{"formula": "B2 CuSc", "experiment": "band gap 0 eV (CsCl type, a metal, no gap)", "xc": "WC", "computed E_g [eV]": 0.0}
{"formula": "AlBAs2", "sg": "R3m", "case": "(11-20) surface, 7.4 Å film", "xc": "PBE0@PBE", "computed E_g [eV]": 2.0}
{"formula": "monoclinic MnSbSe2I", "sg": "C2/m", "xc": "SCAN", "computed E_g [eV]": 0.8}
{"formula": "Te-I", "case": "(0001) facet, film thickness 9.9 Å", "experiment": "bulk Te (P3221): band gap 0.33 eV", "xc": "PBE+SOC", "computed E_g [eV]": 0.0}
{"formula": "monoclinic ZrO2", "case": "(0 0 1) facet, film thickness 10.6 Å", "experiment": "bulk ZrO2 (P21/c): band gap 5.5 eV", "xc": "HSE06@PBE", "computed E_g [eV]": 5.8}
{"formula": "orthorhombic ZnMg2O3", "sg": "Immm", "case": "(0 1 0) facet, film thickness 8.5 Å", "xc": "HSE06@PBE", "computed E_g [eV]": 4.2}
{"formula": "cubic CdAg2Li", "sg": "Fm-3m", "case": "(1 1 0) facet, film thickness 7.0 Å", "xc": "GGA-PBE", "computed E_g [eV]": 0.0}
{"formula": "naumannite (Ag2Se)", "case": "(0 0 1) facet, film thickness 11.5 Å", "experiment": "bulk Ag2Se (P212121): band gap 0.15 eV", "xc": "GGA-PBEsol", "computed E_g [eV]": 0.0}
{"formula": "Al2GaAs3", "sg": "I-4m2", "xc": "HSE", "computed E_g [eV]": 2.1}
{"formula": "PtSTe", "sg": "P3m1", "case": "(11-20) surface, 9.6 Å film", "xc": "GGA-PBEsol", "computed E_g [eV]": 0.0}
{"formula": "Pb4S3Se", "sg": "R-3m", "case": "(11-20) surface, 4.2 Å film", "xc": "HSE03", "computed E_g [eV]": 2.1}
{"formula": "monoclinic AlSc2GaB2N6", "sg": "Cm", "xc": "vdW-DF-cx", "computed E_g [eV]": 2.1}
{"formula": "trigonal CuCoSbAs", "sg": "P3m1", "case": "(11-20) facet, film thickness 7.6 Å", "xc": "GGA-PBEsol", "computed E_g [eV]": 0.0}
{"formula": "NiAs-type VP", "case": "(10-10) facet, film thickness 10.7 Å", "xc": "rVV10", "computed E_g [eV]": 0.0}
{"formula": "SnGeO4", "sg": "Pmn21", "xc": "GW (G₀W₀@PBEsol)", "computed E_g [eV]": 2.1}
{"formula": "Sr4Sn2BiSbP4", "sg": "I4mm", "xc": "revPBE", "computed E_g [eV]": 0.0}